Simulation summary

At the r2SCAN+D3(BJ) level, VNb2S3Se3 (P3m1) shows a density of states within about 0.2 eV of the Fermi level of 0.591 states/eV per atom, a spin polarisation near the Fermi level of 30.75 % and a largest spin moment on one atom of 1.333 μB.

According to r2SCAN+SOC, SrTe4YZn2 (P2/m) has an energy of formation of -0.95 eV/atom.

At the DFT (r2SCAN) level, Hf3Mn2Pd (P4/mmm) (+2% biaxial strain in the (110) plane, other dimensions held) shows a mean distance to the nearest neighbour of 2.729 Å, a shortest distance from Hf to its first shell of neighbours of 2.672 Å and a longest distance from Hf to its first shell of neighbours of 3.221 Å.

At the hybrid DFT (HSE06) level, TiIr2 (Cmmm) shows a bulk modulus of 301 GPa.

At the DFT (r2SCAN) level, σ-AlTa2 shows a volume of 17.0 Å³/atom.

At the PBEsol+U level, MgMnMo2O8 (P2) shows a largest spin moment on one atom of 4.544 μB.

At the MS0 level, Cd2GaLiSSe3 (Cc) (remark: doubtful: it includes the strain energy of another functional's geometry) shows an energy relative to the Cm order with 67% unlike pairs of 39.34 meV/atom.

According to DFT (r2SCAN), Nb3Al2Mo4 (P-3m1) (-3% uniaxial strain along [1-100]) has a lattice constant a of 4.449 Å, a lattice constant c of 8.327 Å, a density of 8.154 g/cm³, a mean distance to the nearest neighbour of 2.643 Å, a shortest distance from Nb to its first shell of neighbours of 2.621 Å and a longest distance from Nb to its first shell of neighbours of 3.241 Å.

According to r2SCAN-L, N4RuTi2Zr (P-6m2) has a computed band gap of 0.00 eV.

At the DFT-PBEsol level, tetragonal WO3 (P4/ncc) (remark: doubtful: the cell's symmetry or starting geometry may have kept it from a lower structure) shows a hole mass (harmonic mean over directions) of 1.633 m_e.

At the rev-vdW-DF2 level, Hg2SO4 (P2/c) shows an energy of formation of -1.04 eV/atom. In the lab, Hg2SO4 (P2/c) shows a formation enthalpy of -743.09 kJ/mol (298 K).

At the SevenNet-l3i5 (machine-learned potential) level, CoFeLa2O6 (R-3) shows a volume of 12.1 Å³/atom.

At the DFT-PBEsol level, Al6CuPt (P4/mmm) shows a volume of 15.0 Å³/atom.

At the PET-OMat-S (machine-learned potential) level, As2BaCu4 (R-3m) (-0.8% biaxial strain in the (0001) plane) shows a volume of 18.0 Å³/atom. In experiments on unstrained As2BaCu4 (R-3m), the volume is 18.09 Å³/atom (diffraction).

At the rev-vdW-DF2 level, ordered Ge1.5Si1.5C2 (R3m) (at 1 GPa) shows a volume of 13.2 Å³/atom.

At the hybrid DFT (HSE06) level, GaNiZr4 (P4/mcc) shows a density of states within about 0.4 eV of the Fermi level of 0.854 states/eV per atom.

According to DD-r2SCANH, OS8 (Pca21) has a computed band gap of 3.84 eV.

At the TPSS level, ZrSeTe (C2/m) (+1.6% uniaxial strain along [010]) shows a density of states within about 0.2 eV of the Fermi level of 0.107 states/eV per atom.

According to MACE-MPA-0 (machine-learned potential), InN2Zr (Fd-3m) has a transverse speed of sound in a polycrystal of 2.622 km/s and an elastic Debye temperature of 372.3 K.

At the DFT (LDA) level, Al3CePt2 (P6/mmm) shows a density of states within about 0.2 eV of the Fermi level of 0.957 states/eV per atom.

At the DFT (r2SCAN) level, K2NaS6Yb3 (C2/m) shows a volume of 24.4 Å³/atom.

According to WC, BaFeO6Pt (P-31c) (no spin) has a density of states within about 0.4 eV of the Fermi level of 0.773 states/eV per atom.

At the hybrid DFT (HSE06) level, BaNa2GeSSe3 (Cm) (+1% biaxial strain in the (001) plane) shows a volume of 27.8 Å³/atom.

According to DFT (r2SCAN), K3SeTaTe3 (R3m) has a lowest optical phonon at the zone centre (negative if imaginary) of 46.65 cm⁻¹.

At the DFT (r2SCAN) level, cubic perovskite O3SiSr (-1.5% biaxial strain in the (001) plane) (remark: doubtful) shows a hole mass (harmonic mean over directions) of 0.906 m_e.

According to hybrid DFT (HSE06), InTlCl6 (R-3) (remark: doubtful: it includes the strain energy of another functional's geometry) has an energy of formation of -0.88 eV/atom.

According to DFT (r2SCAN), thortveitite-type As2Mn2O7 (spins ferromagnetic) has a volume of 12.7 Å³/atom. Measurements on As2Mn2O7 (C2/m) find a volume of 12.57 Å³/atom (295 K, diffraction).

At the SevenNet-0 (machine-learned potential) level, MnO4Ti (P21/c) (remark: without LO-TO splitting) shows a top optical phonon of 691 cm-1.

At the DFT (r2SCAN) level, Au4BiIn2Sb (Amm2) (+1.6% uniaxial strain along [010], other dimensions held) shows a density of states within about 0.4 eV of the Fermi level of 0.379 states/eV per atom and a uniaxial stress, positive in tension of 1.429 GPa.

At the hybrid DFT (HSE06) level, wurtzite-stannite Cu2HgGeS4 (Pmn21) shows a computed band gap of 1.30 eV. Experimentally, it has a band gap of 1.6 eV (high-temperature orthorhombic).

At the DFT (r2SCAN) level, AlN4Sc2Y (P4mm) shows a mean electron mass of 0.27 m_e.

At the vdW-DF-C09 level, CdO6Ta2 (C2/m) shows a volume of 13.2 Å³/atom.